| Formula | Symmetry | System | Method | Remark | Highest zone-center phonon frequency [cm⁻¹] | observed |
|---|---|---|---|---|---|---|
| Cs2AcLaTeS3 | Pm | on the lattice of Cs2AcLaSeS3 | r2SCAN meta-GGA | without LO-TO splitting | 238 | - |
| rhombohedral SrAlInSnO6 | R3 | - | r2SCAN+D3(BJ)-ATM | without LO-TO splitting | 693 | - |
| zinc-blende beryllium sulfide | - | biaxial ε∥ = +2%, (110) plane | HSE06 hybrid DFT | without LO-TO splitting | 567 | - |
| trigonal HfTi2Te6 (hafnium titanium telluride) | P-31m | - | rVV10 | without LO-TO splitting | 231 | - |
| tetragonal Ti-W-Rh compound Ti2WRh | P4/mmm | - | vdW-DF-cx | without LO-TO splitting | 323 | - |
| rhombohedral Hf-Mn-Ga compound Hf2Mn3Ga | R-3m | biaxial ε∥ = +1%, (0001) plane | HSE06 hybrid DFT | without LO-TO splitting | 332 | - |
| tetragonal Fr2RbH3 (francium rubidium hydride) | I4/mmm | biaxially strained by -3% in the (100) plane, cell otherwise fixed | r2SCAN meta-GGA | without LO-TO splitting | 690 | - |
| rhombohedral In3Ga2As5 (indium gallium arsenide) | R3m | - | GGA-PBEsol | without LO-TO splitting | 255 | In0.6Ga0.4As (alloy, F-43m): highest zone-centre phonon 255 cm⁻¹ (far-infrared reflectivity) |
| triclinic BaB2SiSe6 | P1 | - | r2SCAN meta-GGA | without LO-TO splitting | 625 | - |
| rhombohedral AlGeTe2 | R-3m | same cell size and shape as InGeTe2 | GGA-PBEsol | without LO-TO splitting | 206 | - |
| Ba2ScBiO6 | R-3 | -2% biaxial strain in the (0001) plane | HSE06 hybrid DFT | without LO-TO splitting | 763 | - |
| hexagonal NaAcSbH | P-6m2 | +1% axial strain in the [0001] direction | SevenNet-l3i5+D3(BJ) (machine-learned potential) | without LO-TO splitting | 828 | - |
| SrNiAgGa | R3m | on the lattice of SrNiCuGa | GGA-PBEsol | without LO-TO splitting | 247 | - |
| trigonal ZrSnPt3Se10 (zirconium tin platinum selenide) | P3m1 | - | rVV10 | without LO-TO splitting | 241 | - |
| Zr2PdNi3In2 | P-4m2 | - | GGA-PBEsol | without LO-TO splitting | 209 | - |
| tetragonal CuIn2AsSe2 | I-4m2 | biaxially strained by +3% in the (001) plane, cell otherwise fixed | GGA-PBEsol | without LO-TO splitting | 202 | - |